| compound | symmetry | system | method | remark | result | lab value |
|---|---|---|---|---|---|---|
| Zr2Fe | I4/mcm | neutral Fe vacancy, 24-atom cell, Zr-rich | LDA | doubtful: it includes the strain energy of another functional's geometry | formation energy 1.4 eV | - |
| ordered CaTe0.25Se0.75 | Pm-3m, No. 221 | - | PBEsol+D3(BJ) | - | formation energy -2.1 eV per atom | - |
| D022 titanium trialuminide | - | (100) facet, film thickness 7.6 Å | RPBE | doubtful: it includes the strain energy of another functional's geometry | surface energy 1.7 J/m² | - |
| CaBe2Ge2 (calcium beryllium germanide) | P4/nmm, No. 129 | - | PBE+D3 | - | density of states within about 0.4 eV of the Fermi level 0.141 states/eV per atom | - |
| cubic gallium arsenide | - | neutral As-on-Ga antisite, cell size N_atoms = 32 | HSE06@PBE | - | calculated widest gap near the Fermi level 0.469 eV; calculated gap between filled and empty levels 0.469 eV | undoped GaAs (F-43m): band gap 1.4 eV (300 K) |
| diamond-cubic germanium | - | (111) facet, 16.6 Å thick hydrogen-passivated film | PBEsol | doubtful: the gap is so narrow that the bands may be crossed or inverted | calculated band gap 0.1 eV | - |
| stishovite (silica) | P42/mnm, No. 136 | (110) facet, film thickness 11.9 Å | HSE06@PBE | - | calculated smallest direct gap 5.832 eV | bulk SiO2 (P42/mnm): optical gap 8.75 eV (single crystal, 290 K, optical absorption threshold) |
| ordered PbZr0.5Ti0.5O3 | Amm2, No. 38 | (010) facet, film thickness 8.0 Å | PBE | - | ionization potential 5.1 eV | - |
| Nb3Sb (niobium antimonide) | P42/mmc, No. 131 | Zr-on-Nb substitution (site 1 of 2), (001)-oriented, in-plane biaxial strain of -2.4%, 1 of 24 sites doped | r2SCAN | - | density of states within about 0.4 eV of the Fermi level 0.545 states/eV per atom | - |
| AlGaIn4S3Se3 | Cm, No. 8 | - | PBE+D3(BJ) | - | mean electron effective mass 0.30 electron masses | - |
| MnP-type WP | Pnma | neutral W vacancy, 32-atom cell, P-rich | PET-OMAD-S (machine-learned potential) | - | formation energy 0.4 eV | - |
| In2MnFeO6 (indium manganese iron oxide) | P-6m2, No. 187 | neutral In vacancy, 30-site supercell, all Δμ = 0 relative to the elemental phases | PBE | doubtful | formation energy 3.7 eV | - |
| GeSc2SnTe5 | Cm, No. 8 | - | PW91 | doubtful: it includes the strain energy of another functional's geometry | energy of mixing from Ge2Sc2Te5 and Sn2Sc2Te5 in the Cm structure 3.359 meV/atom | - |
| ordered Zr0.5Ti0.5N | R-3m, No. 166 | (11-20) facet, film thickness 4.7 Å | optB88-vdW | - | work function 2.9 eV | - |
| HfSiN2O | Cm | - | PBE | - | mean distance from Hf to its 4 nearest neighbours 2.065 Å | - |
| ordered Sn0.5Ge0.5O2 | I41md, No. 109 | (110) facet, film thickness 9.2 Å | HSE06@PBE | - | ionization potential 9.4 eV | - |
| ordered In0.6Ga0.2Al0.2P | R3m, No. 160 | - | PET-OMat-S (machine-learned potential) | - | elastic constant C44 31.95 GPa; Poisson's ratio (Hill average) 0.267; Vickers hardness (empirical estimate) 5.437 GPa | - |
| ordered In0.2Al0.8Sb | Cm, No. 8 | neutral Al vacancy (site 1 of 4), cell size N_atoms = 30 | PBEsol | - | mean outward shift of the defect site's first shell of neighbours -0.321 Å; largest shift of a host atom 0.358 Å | - |
| gamma-silicon nitride | Fd-3m, No. 227 | neutral N vacancy, cell size N_atoms = 28 | HSEsol | doubtful | net spin moment of the cell 0.028 μB; largest spin moment on one atom 0.001 μB | - |
| AlNbO4 | P21 | (100) surface, 9.7 Å film | HSE06 | - | calculated smallest direct gap 4.009 eV | - |
| Al2PSb | R3m | (11-20) surface, 6.2 Å film | PBE | - | calculated band gap 0.0 eV | - |
| ordered ZnSnAs1.5P0.5 | C2, No. 5 | - | r2SCAN | - | hole mass (harmonic mean over directions) 0.105 m_e; highest zone-centre vibration of the computed cell 322.3 cm⁻¹; energy of mixing from ZnSnAs2 and ZnSnP2 in the I-42d structure 2.253 meV/atom | - |
| In-Au-Bi compound InAu2Bi | P-6m2, No. 187 | (11-20) facet, film thickness 6.6 Å | PBEsol | - | mean distance to the nearest neighbour 2.794 Å; distance between the film's outermost nuclei 4.735 Å; shortest distance between two atoms 2.720 Å | - |
| ordered Ga0.5Al0.5N | Pmn21, No. 31 | - | LDA | - | calculated smallest direct gap 2.950 eV | - |
| GeN4O2Ti3 | P1, No. 1 | - | MACE-MPA-0 (machine-learned potential) | - | bulk modulus 59 GPa | - |
| ordered ZnSe0.2Te0.8 | R3m, No. 160 | (11-20) facet, film thickness 4.2 Å | r2SCAN | - | electron affinity 2.8 eV | - |
| C54 titanium disilicide | Fddd, No. 70 | (010) facet, film thickness 8.2 Å | PBE | - | density of states within about 0.2 eV of the Fermi level 0.533 states/eV per atom | - |
| MnP-type platinum silicide | - | (010) facet, film thickness 7.2 Å | RPBE | doubtful | density of states within about 0.2 eV of the Fermi level 0.360 states/eV per atom | - |
| orthorhombic zirconium ruthenium phosphide | - | (010) facet, film thickness 3.9 Å | r2SCAN | - | work function 4.0 eV | - |
| Zr-Cu-In-Bi compound ZrCuInBi | P4/nmm, No. 129 | (100) facet, film thickness 8.4 Å | optB88-vdW | doubtful: it includes the strain energy of another functional's geometry | surface energy 0.5 J/m² | - |
| ordered SbTe0.5Se0.5 | P3m1, No. 156 | S-on-Se substitution (site 1 of 3), site fraction 1/12 | PBE+D3(BJ) | - | substitution energy 0.0 eV | - |
| rhombohedral bismuth(III) selenide | R-3m, No. 166 | 2D form, layer count 3 | PBE+D3(BJ) | - | ionization potential 5.5 eV | - |